First-principles data

* PtNi$_{3}$CaB (space group P6/mmm, #191): r2SCAN volume per atom 13.1 Å^3/atom
* AgPt$_{9}$Ni$_{2}$ (space group P4/mmm, #123): r2SCAN volume per atom 14.7 Å^3/atom
* CoThSiC (space group P4/nmm, #129): r2SCAN volume per atom 15.2 Å^3/atom
* Al$_{3}$Ga$_{4}$ZnCa$_{2}$ (space group P$\bar{4}$m2, #115): r2SCAN volume per atom 19.7 Å^3/atom
* Zr3Ir5 (space group Cmmm): r2SCAN volume per atom 16.7 Å^3/atom
* LaAtCl$_{2}$ (space group P2$_{1}$/m, #11): r²SCAN+rVV10 volume per atom 30.2 Å^3/atom
* CsCePo2 (space group R-3m): r²SCAN+rVV10 volume per atom 44.6 Å^3/atom
* Ti$_{6}$SiC$_{4}$ (space group Cmcm, #63): r2SCAN volume per atom 11.8 Å^3/atom
* C$_{16}$H$_{15}$FN$_{2}$Pd (space group C2/c, #15): r²SCAN+rVV10 volume per atom 9.9 Å^3/atom
* Nb$_{4}$Sr$_{2}$Li$_{2}$O$_{13}$ (space group I4/mmm, #139): r2SCAN volume per atom 12.6 Å^3/atom
* GaCs$_{2}$H$_{3}$P$_{4}$O$_{14}$ (space group P2$_{1}$/c, #14): r2SCAN volume per atom 14.2 Å^3/atom; vs lab value: volume = 14.11 Å³/atom (diffraction)
* ScMnRu2 (space group P4/mmm): r2SCAN volume per atom 14.8 Å^3/atom
* Au$_{3}$PdBa$_{2}$Ge$_{4}$ (space group P$\bar{4}$m2, #115): r2SCAN volume per atom 22.4 Å^3/atom
* Cu$_{6}$Ba$_{4}$F$_{19}$ (space group I23, #197): r2SCAN volume per atom 14.4 Å^3/atom
* Ce$_{3}$NaK$_{4}$Se$_{8}$ (space group R$\bar{3}$m, #166): r²SCAN+rVV10 volume per atom 29.9 Å^3/atom
* YScPt2 (space group P4/mmm): r2SCAN volume per atom 19.4 Å^3/atom
* BaSrCa2Pd (space group P4/mmm): r2SCAN volume per atom 42.4 Å^3/atom
* ZnY$_{2}$Se (space group R$\bar{3}$m, #166): r2SCAN volume per atom 24.6 Å^3/atom
* YScNpO6 (space group P-31c): r²SCAN+U volume per atom 13.8 Å^3/atom
* beta-TeI: r²SCAN+rVV10 volume per atom 38.7 Å^3/atom; vs lab value: volume = 37.97 Å³/atom (diffraction)
* PdZrMg (space group P$\bar{6}$2m, #189): r2SCAN volume per atom 19.0 Å^3/atom
* RuBaSi (space group P4/nmm, #129): r2SCAN volume per atom 29.8 Å^3/atom
* La2GeN (space group Cmcm): r2SCAN volume per atom 22.9 Å^3/atom
* Zn$_{2}$Y$_{8}$S (space group C2/m, #12): r2SCAN volume per atom 28.1 Å^3/atom
* ZnAg$_{2}$ (space group C2/c, #15): r2SCAN volume per atom 16.2 Å^3/atom
* K2RhF8 (space group C2/m): r2SCAN volume per atom 17.7 Å^3/atom
* Pd2SeS (space group P-4m2): r2SCAN volume per atom 20.3 Å^3/atom
* Fe$_{4}$VTi (space group F$\bar{4}$3m, #216): r2SCAN volume per atom 12.9 Å^3/atom
* In$_{6}$Ir$_{6}$Ca (space group Immm, #71): r2SCAN volume per atom 18.6 Å^3/atom
* Au$_{4}$Mg$_{3}$ (space group I4/mmm, #139): r2SCAN volume per atom 17.5 Å^3/atom
* Ta$_{2}$Ti$_{4}$C$_{3}$S$_{3}$ (space group C2/c, #15): r2SCAN volume per atom 12.8 Å^3/atom
* NbSb$_{3}$P$_{6}$O$_{24}$ (space group R3, #146): r2SCAN volume per atom 13.9 Å^3/atom